DFT (PBE) run on TaSi5C6 in No. 146 finished: ρ = 4.918 g/cc, mean nearest-neighbor separation = 1.903 Å, a-axis length = 5.519 Å, cell length c = 15.11 Å, ⟨d_NN⟩ (Ta site, 4-fold coordination) = 2.100 Å
r2SCAN meta-GGA run on AlBNSb in No. 156 finished: ρ = 4.960 g/cc, mean nearest-neighbor separation = 1.857 Å, a-axis length = 3.412 Å, cell length c = 5.764 Å, ⟨d_NN⟩ (Sb site, 3-fold coordination) = 2.226 Å
r2SCAN meta-GGA run on rutile NbO2 finished: ρ = 5.874 g/cc, mean nearest-neighbor separation = 2.006 Å, a-axis length = 4.943 Å, cell length c = 2.890 Å, ⟨d_NN⟩ (Nb site, 6-fold coordination) = 2.052 Å; vs observed: density 5.9 g/cm³ (rutile type), a = 4.84, c = 2.99 Å (rutile type, powder)
DFT (PBEsol) run on TaN in No. 194 finished: ρ = 15.24 g/cc, mean nearest-neighbor separation = 2.222 Å, a-axis length = 2.892 Å, cell length c = 5.864 Å, minimum distance from Ta to any other atom = 2.222 Å; vs observed: a = 3.048, c = 4.918 Å (diffraction); TaN (ε, hexagonal B35): density 14.3 g/cm³
DFT (PBEsol) run on antiperovskite Rb3AuO finished: ρ = 4.760 g/cc, mean nearest-neighbor separation = 2.962 Å, a-axis length = 5.471 Å, ⟨d_NN⟩ (Rb site, 2-fold coordination) = 2.735 Å; vs observed: a = 5.501 Å (X-ray diffraction)
DFT (PBEsol) run on V3N5 in No. 63 finished: ρ = 4.493 g/cc, mean nearest-neighbor separation = 1.842 Å, a-axis length = 3.687 Å, b = 9.420 Å, cell length c = 9.485 Å, ⟨d_NN⟩ (V site, 6-fold coordination) = 1.952 Å
DFT (PBE) run on Pb2ZrHfO6 in No. 8 finished: ρ = 8.735 g/cc, mean nearest-neighbor separation = 2.124 Å, a-axis length = 5.975 Å, b = 5.905 Å, cell length c = 8.407 Å, ∠(a, c) of the conventional cell = 90.96 °
DFT (PBE) run on A15 Nb3Os in No. 223, +1% uniaxial strain along [001] finished: ρ = 11.29 g/cc, mean nearest-neighbor separation = 2.656 Å, minimum distance from Os to its nearest neighbors = 2.876 Å, maximum distance from Os to its first-shell neighbors = 2.905 Å, average transverse strain = -0.224 %; vs observed: unstrained Nb3Os (Pm-3n): density 11.59 g/cm³
DFT (PBE) run on LuIn2GaO6 in No. 146 (remark: doubtful) finished: ρ = 7.543 g/cc, cell length c = 14.53 Å, ⟨d_NN⟩ (Lu site, 6-fold coordination) = 2.252 Å
DFT (PBEsol) run on Pd3CoB4 in No. 6 finished: ρ = 9.090 g/cc, mean nearest-neighbor separation = 1.988 Å, a-axis length = 4.198 Å, b = 3.088 Å, cell length c = 5.960 Å, ∠(a, c) of the conventional cell = 94.96 °
DFT (PBE) run on CuNbO3 in No. 12 finished: ρ = 4.338 g/cc, mean nearest-neighbor separation = 1.889 Å, a-axis length = 5.427 Å, b = 9.585 Å, cell length c = 6.434 Å, ∠(a, c) of the conventional cell = 110.7 °
DFT (PBE) run on B5N2Sb3 in Imm2 finished: ρ = 5.834 g/cc, mean nearest-neighbor separation = 1.834 Å, a-axis length = 3.336 Å, b = 16.14 Å, cell length c = 4.728 Å, ⟨d_NN⟩ (Sb site, 4-fold coordination) = 2.272 Å